DFT results

Crystal; Space group; System; experiment; Method; Remark; Result
LiV₂O₄; #227; -; volume = 10.00 Å³/atom (295 K, diffraction); r2SCAN; -; mean atomic volume 10 Å³ per atom
GeSi5; Pmma; -; -; Boltzmann equation in r2SCAN+rVV10; -; "off-diagonal fraction κOD/κL at 300 K (BTE, r2SCAN) 0.00 %; max-to-min anisotropy ratio of the phonon thermal conductivity at 300 K from r²SCAN BTE calculations 2.14; 300 K lattice thermal conductivity (LTC) in the lowest-κ direction from r2SCAN Boltzmann transport calculations 32.75 W/m-K; average frequency-normalised phonon linewidth at 300 K (Boltzmann transport, r2SCAN) 0.30 %; direction-averaged lattice thermal conductivity κL at 300 K from dispersion-corrected r2SCAN 55.6 W/m-K"
PbBi₂MgTi₂O₉; #158; -; -; HSE06; -; formation energy from the elements -2.2 eV per atom
Na₅Pr₄Ge₄O₁₆F; #82; -; -; HSE06; 4f levels left out; calculated minimum direct energy gap 5.58 eV
LiBa₂Bi; #225; -; -; r2SCAN+rVV10; -; formation energy from the elements -0.7 eV per atom
NbVO5; Pnma; -; -; r2SCAN+U; -; ε(0) 21
NaTaO2; P21/m; (111) surface; -; r2SCAN; -; surface energy γ 1.2 J/m^2
Ca₃Mg₂Cu₂As₄; #164; carriers: electrons; -; a model fitted to full electron-phonon transport (PBEsol, on bands fitted to HSE06's); -; highest direction-averaged electron power factor (PF), modelled by a fit to full matrix elements 22 μW/(cm K²)
SrSnSb2; I-42d; temperature: 300, bands: hse06; -; derived from Boltzmann transport at a constant relaxation time (r2SCAN's bands fitted to HSE06's, with spin-orbit coupling), and from Boltzmann transport with scattering in proportion to the density of states (r2SCAN's bands fitted to HSE06's, with spin-orbit coupling); -; undoped Seebeck coefficient at 300 K on which both scattering models agree 131 uV/K
magnesium metaborate (MgB₂O₄); #148; (0001)-oriented surface; -; r2SCAN; -; E_vac − E_VBM 6.2 eV
Hf₇C₅Cl₄; #156; -; -; r2SCAN; -; "ρ 9.32 g cm⁻³; ΔE vs. competing phases 39 meV per atom; E_coh 6.92 eV per atom; electronic density of states at the Fermi level N(EF) 0.20 per eV per atom"
SiPF₇; #198; (211)-oriented surface; -; r2SCAN+rVV10; -; surface energy γ 0.1 J/m^2
Be₃Si₂O₇; #4; (103)-oriented surface; -; r2SCAN; -; E_vac − E_VBM 7.7 eV
Fe₂F₇; #74; -; -; r2SCAN+U; -; mean atomic volume 14 Å³ per atom
InSiPS; R3m; -; -; r2SCAN+rVV10; -; "ρ 3.67 g cm⁻³; ΔE vs. competing phases 111 meV per atom; E_coh 3.87 eV per atom"
MgIn₃ON₃; #26; -; -; r2SCAN+rVV10; -; calculated minimum direct energy gap 0.65 eV
MgOsMo3O8; P63mc; temperature: 300; -; Boltzmann equation in PET-MAD, on a structure that the potential relaxed and DFT didn't; -; "orientationally averaged κph at T = 300 K from the BTE with MLIP force constants 8.16 W/m-K; κL along the highest-κL direction (BTE, MLIP, 300 K) 10.03 W/m-K; smallest eigenvalue of κ_lat (ML potential, phonon BTE, T = 300 K) 4.41 W/m-K; lattice thermal conductivity anisotropy ratio κ_max/κ_min at 300 K (BTE, machine-learned potential) 2.27; mean phonon thermal conductivity κph at 300 K for isotopically pure material (Boltzmann transport, machine-learned force field) 8.34 W/m-K; average phonon linewidth-to-frequency ratio at 300 K from the Boltzmann transport equation with a machine-learned interatomic potential 1.11 %"
ScGaNb₂O₈; #3; -; -; HSE06; -; calculated minimum direct energy gap 4.79 eV
Zr3TiN4; R-3m; -; -; r2SCAN; -; "lowest principal plasma energy 6.99 eV; plasma frequency anisotropy ωp,mid/ωp,max along the principal axes 0.97; integrated solar absorptance A_sol of an optically flat surface 15 %; visible light transmittance of a film 200 nm thick 0.00 %; −Re(ε)/Im(ε) at a wavelength of 555 nm 4.34; 555 nm reflectivity 87 %"
Zn₂BeO₃; #44; -; -; r2SCAN+rVV10; -; formation energy from the elements -2.1 eV per atom
SrTa₂N₄; #62; -; -; HSE06; -; formation energy from the elements -1.2 eV per atom
Be₂PdSe₃; #131; temperature: 300; -; r2SCAN; -; "LTC in the direction of easiest heat flow at 300 K from the phonon Boltzmann equation at the r2SCAN level 40.44 W/m-K; lattice contribution to the thermal conductivity at 300 K (directional average, single isotope per element, r2SCAN + BTE) 36.91 W/m-K; relative weight of four-phonon processes in the scattering of heat-conducting phonons at 300 K (r2SCAN Boltzmann transport) 6.4 %; mean free path above which phonons carry half of the heat at 300 K (Boltzmann transport, r²SCAN) 82.9 nm; r2SCAN-BTE κl ∥ a at 300 K 40.44 W/m-K; r2SCAN lattice thermal conductivity κL in the b direction at 300 K from the phonon Boltzmann equation 40.44 W/m-K"
Cu3TaTe4; P-43m; temperature: 600, bands: hse06, carriers: holes, doping: 19; -; perturbation theory (r2SCAN); -; AMSET input high-frequency relative permittivity 8.4
LiMgTa₂HO₄; #188; -; -; r2SCAN; -; magnetic moment per atom 0.0 μ_B/atom